Calculated properties

Formula	Symmetry	Case	Functional	Cell volume per atom [Å^3/atom]	experiment
Y5ScFe12Os6B12	R-3m	-	r²SCAN	12.1	-
Lu3O4	P-1	-	r²SCAN	14.8	-
NaMoRe2O6	P63/mcm	-	r²SCAN	12.4	-
AuBO2	I-4m2	-	r²SCAN	10.0	-
GaAlBN3	Pmm2	-	r²SCAN	11.8	-
IrCuSi2	P-6m2	-	r²SCAN	14.7	-
Zn3ZrS5	Pmma	-	r²SCAN	20.4	-
BiP2O6F	P21/c	-	r²SCAN+rVV10	12.9	-
Cu3FeRh4O9	P1	-	r²SCAN+U	11.7	-
molybdic anhydride	Cmcm	without spin polarization	r²SCAN+rVV10	14.1	MoO3 (Pnma): volume = 12.68 Å³/atom (diffraction)
Sr3Zr2O7	I4/mmm	-	r²SCAN	15.0	-
Al2MoSe4	P1	-	r²SCAN+rVV10	23.2	-
Fe2Ti8O19	Amm2	-	r²SCAN+U	11.0	-
MoCoPd3P5	P4/nmm	-	r²SCAN+rVV10	14.5	-
La2Pa2O7	Fd-3m	-	r²SCAN	15.6	-
SrAgAl	Pnma	-	r²SCAN	24.7	-
ZnIn2SiN4	Pna2_1	-	r²SCAN	12.7	-
SrCoO2F	P21	no spin	r²SCAN+U	12.6	-
Sr3Y2Si3	P4/mbm	-	r²SCAN	28.6	-
Nb2S3	P2_1/m	-	r²SCAN	18.2	-
Nb2FeC	R-3m	-	r²SCAN	14.0	-
Re3Al	Pm-3n	-	GGA-PBEsol	14.4	-
MoMn7As6	Cm	-	r²SCAN+rVV10	16.5	-
Cu3NiO6	P2_1/c	-	r²SCAN+U	9.8	-